First-principles data

sodium hydrogen fluoride (NaHF$_{2}$) [I4/mcm]
functional: DFT-PBEsol
volume: 9.9 Å³/atom
measured: NaHF2 (R-3m): volume 11.98 Å³/atom (diffraction)

rock-salt potassium chloride
functional: PW91
hole mass (harmonic mean over directions): 1.650 m_e

α-boron [R$\bar{3}$m]
functional: DFT-PBEsol
lattice constant a: 4.878 Å
lattice constant c: 12.51 Å
density: 2.507 g/cm³
mean distance to the nearest neighbour: 1.721 Å
shortest distance from B to its first shell of neighbours: 1.667 Å
longest distance from B to its first shell of neighbours: 1.990 Å
measured: a = 4.908, c = 12.567 Å (α-rhombohedral, hexagonal axes); B (black): density 2.34 g/cm³

ordered Sc$_{0.5}$In$_{0.5}$N [P$\bar{4}$m2], +1% biaxial strain in the (001) plane
functional: DFT-PBE
hole mass (harmonic mean over directions): 1.214 m_e
energy relative to the unstrained cell: 1.125 meV/atom
mean in-plane stress, positive in tension: 1.237 GPa

B$_{8}$PN$_{7}$ [P3m1]
functional: DFT-PBEsol
density: 3.401 g/cm³
mean distance to the nearest neighbour: 1.598 Å
lattice constant a: 5.275 Å
lattice constant c: 4.365 Å
mean distance from N to its 4 nearest neighbours: 1.601 Å
mean distance from P to its 4 nearest neighbours: 1.797 Å

HfTiCN [P3m1]
functional: DFT (r2SCAN)
elastic constant C13: 94.83 GPa
elastic constant C33: 588.2 GPa
elastic constant C44: 100.6 GPa
Drude plasma energy (mean over directions): 4.314 eV
Drude plasma energy (in the basal plane): 3.629 eV
Drude plasma energy (along c): 5.432 eV

SrAlSiH [P3m1], -1.5% biaxial strain in the (0001) plane
functional: PBEsol on HSE06 bands+SOC
remark: doubtful
electron mobility at 300 K (mean over directions): 142.1 cm²/(V s)
electron mobility at 300 K (in the strained plane, on average): 195.7 cm²/(V s)
electron mobility at 300 K (normal to the strained plane): 34.92 cm²/(V s)

B2 cobalt aluminide, +0.75% biaxial strain in the (111) plane
functional: DFT (r2SCAN)
density of states within about 0.2 eV of the Fermi level: 0.366 states/eV per atom
mean Fermi velocity: 3.193 10⁵ m/s
Drude plasma energy (mean over directions): 3.824 eV
Drude plasma energy (in the basal plane): 3.825 eV
Drude plasma energy (along c): 3.824 eV
resistivity times mean free path, ρλ (mean over directions): 19.40 10⁻¹⁶ Ω m²

beryllium telluride (BeTe) [F$\bar{4}$3m], at 2 GPa
functional: PET-OMAD-S (machine-learned potential)
bulk modulus: 66 GPa
measured: BeTe (zinc blende (B3), F-43m) at ambient pressure: bulk modulus 66.8 GPa (powder, 300 K)

palladium (Pd) [Fm$\bar{3}$m], +2.25% biaxial strain in the (001) plane
functional: DFT (r2SCAN)
resistivity from phonons at 300 K (in the basal plane): 9.619 μΩ cm
resistivity from phonons at 300 K (along c): 10.21 μΩ cm
electron-phonon coupling constant λ: 0.425
electrons' mean free path at 300 K: 7.387 nm
measured: unstrained Pd (Fm-3m): resistivity 10.8 μΩ cm (bulk value); unstrained Pd (fcc, Fm-3m): resistivity 10.5 μΩ cm (295 K)

Cu$_{3}$In$_{2}$GaO$_{6}$ [C2/m]
functional: DFT-PBEsol
shear modulus (Hill average): 44.09 GPa
Young's modulus (Hill average): 120.0 GPa
highest zone-centre vibration of the computed cell: 672.7 cm⁻¹
energy of mixing from CuGaO2 and CuInO2 in the R-3m structure: 13.31 meV/atom
Poisson's ratio (Hill average): 0.361
longitudinal speed of sound in a polycrystal: 5.643 km/s

Sr2SeO [P4/mmm]
functional: DFT (LDA)
remark: doubtful: it includes the strain energy of another functional's geometry
energy of mixing from SrO and SrSe in the Fm-3m structure: 377.4 meV/atom